Simulation summary

| Formula | Symmetry | System | Method | Remark | Result | experiment |
|---|---|---|---|---|---|---|
| (010)-oriented Rb2PdO2 surface | Immm, no. 71 | film 6.1 angstroms in thickness | HSE06 | - | computed bandgap 1.05 eV | - |
| KZnScCl6 | C2, no. 5 | - | r²SCAN | - | atomic volume 27.5 A^3/atom | - |
| Ta5Mn4Fe | P4/mmm | (110) surface, 8.6 Å film | PBEsol | - | average nearest-neighbor distance 2.540 angstrom; distance between the top and bottom atomic planes of the slab 6.467 angstrom; shortest nearest-neighbor distance 2.436 angstrom | - |
| In4Ga3Sb7 | I-4m2, no. 119 | neutral V(In) (site 2 of 2), supercell size: 28 atoms, reference: pure elements | r²SCAN | - | formation enthalpy 2.77 eV | - |
| MoFeRh14 | P4/mmm | Ag substituting for Rh (site 2 of 5), 1 in 28 | r²SCAN | doubtful | DOS near EF (about ±0.4 eV) 1.037 states/eV per atom; electron spin polarization in an energy window around EF 1.00 %; net μ_spin per cell 6.902 Bohr magnetons; highest spin moment of any atom 3.427 Bohr magnetons | - |
| LiNbO3 | Pm | P substituting for O (2-fold site), 1 in 18 | LAK | - | net μ_spin per cell 1 Bohr magnetons; highest spin moment of any atom 0.343 Bohr magnetons | - |
| Sn3Si13 | Cm, no. 8 | - | r²SCAN | - | computed HOMO-LUMO energy gap ΔEHL 0.159 eV | - |
| (010)-oriented Ca3Zn2Si4 surface | C2/m, no. 12 | film 6.1 angstroms in thickness | r2SCAN+rVV10 | doubtful: the cell's symmetry or starting geometry may have kept it from a lower structure | specific surface energy 1.24 J m⁻² | - |
| Y3Se2 | R-3c, no. 167 | - | r²SCAN | - | ΔHf -1.53 eV atom⁻¹ | - |
| CoTeI | Pmmn, no. 59 | neutral V(I), supercell size: 24 atoms, reference: pure elements | r²SCAN | doubtful: it includes the strain energy of another functional's geometry | formation enthalpy 1.77 eV | - |
| CsLiPbSe2 | - | (001) film, about 10 Å thick (on the ordered crystal's own axes), with Tl for the outermost Cs | LDA | - | IP 4.95 eV | - |
| La2ZnPtO6 | C2/m, no. 12 | - | r2SCANh | - | computed largest spacing between adjacent energy levels near the Fermi level 3.015 eV; computed HOMO-LUMO energy gap ΔEHL 3.015 eV | - |
| Mo2Se3Te | C2/m, no. 12 | freestanding sheet, 1L | HSE06+D3 | - | average nearest-neighbor distance 2.539 angstrom; distance between the outermost atomic planes 3.518 angstrom; unit-cell parameter a 3.320 angstrom; cell length b 5.740 angstrom | - |
| YRh7 | Fm-3m, no. 225 | neutral V(Y), 32-atom host supercell | MN15-L | - | DOS near EF (about ±0.4 eV) 1.078 states/eV per atom | - |
| TiSi2 | P3212, no. 153 | Sn(Ti), 1 in every 9 substituted | rMS-RPBEl | doubtful: it includes the strain energy of another functional's geometry | ΔE_sub 3.99 eV | - |
| FrTl2F7 | Cmmm, no. 65 | neutral V(Tl), 30-atom host supercell | DD-r2SCANH | doubtful | computed largest spacing between adjacent energy levels near the Fermi level 4.558 eV | - |
| Ba4Nb3O10 | I4/mmm, no. 139 | neutral V(Ba) (12-fold site), 34-atom host supercell | SG4 | - | DOS near EF (about ±0.4 eV) 0.219 states/eV per atom | - |
| (100)-oriented Ti2MoAl3 surface | Cmmm, no. 65 | film 8.1 angstroms in thickness | HSE12 | doubtful: it includes the strain energy of another functional's geometry | specific surface energy 1.81 J m⁻² | - |
| (010)-oriented NiSnSb surface | Pmn21, no. 31 | film 10.9 angstroms in thickness | HSE06 | - | electron work function 4.49 eV | - |
| RbInSe2 | C2/m, no. 12 | - | GW (G0W0@r2SCAN) | - | computed bandgap 2.11 eV | - |
| Hg3BiI3 | Pm | - | HSE06 | - | computed bandgap 0.19 eV | - |
| (100)-oriented Ga2AlN2P surface | Imm2, no. 44 | film 5.1 angstroms in thickness | HSE06 | - | EA 3.74 eV | - |
| AgInSe2 | Pna21 | - | HSE06 | - | computed bandgap 1.11 eV | AgInSe2 (I-42d): band gap = 1.23 eV (approximate value) |
| CdZn7S6Se2 | P1, no. 1 | As(Se) (next to 4 Zn), 1 in every 4 substituted | HSE06 | - | ΔE_sub 2.47 eV | - |
| Ge2Si5 | I-4m2, no. 119 | neutral V(Ge) (site 1 of 2), 70-atom supercell, Ge-rich conditions | WC | doubtful: it includes the strain energy of another functional's geometry | formation enthalpy 2.89 eV | - |
| Pb3SnS2Se2 | Pmm2, no. 25 | - | HSE06 | - | computed largest spacing between adjacent energy levels near the Fermi level 0.405 eV; computed HOMO-LUMO energy gap ΔEHL 0.405 eV | - |
| Zn2ZrTi2SnO10 | Cm, no. 8 | - | rigid-ion Morse (force field) | - | bulk modulus 157 GPa | - |
| Zr3Pd4Sb4 | P1, no. 1 | neutral V(Zr) (11-fold site), supercell size: 33 atoms, reference: pure elements | MACE-MPA-0 (machine-learned potential) | - | formation enthalpy 2.31 eV | - |
| RbCaF3 | P4/mbm, no. 127 | - | r2SCAN+D3(BJ)-ATM | - | atomic volume 17.3 A^3/atom | RbCaF3 (Pm-3m): volume = 17.56 Å³/atom (diffraction) |
| Ti3Cu3S8 | R-3m, no. 166 | neutral V(Cu) (4-fold site), 28-atom host supercell | PBEsol+DMFT | - | largest screened d-shell local moment in the paramagnetic phase 0.076 Bohr magnetons; largest unscreened (instantaneous) d-shell local moment 1.447 Bohr magnetons | - |
| Ti5Ge3N | P63/mcm, no. 193 | C(N), 1 in every 4 substituted | r²SCAN | - | DOS near EF (about ±0.4 eV) 0.547 states/eV per atom | - |
| CrRh4 | I4/m | (110) surface, 12.6 Å film | rVV10 | - | DOS near EF (about ±0.2 eV) 1.334 states/eV per atom; electron spin polarization in an energy window around EF 14.40 %; highest spin moment of any atom 1.719 Bohr magnetons | - |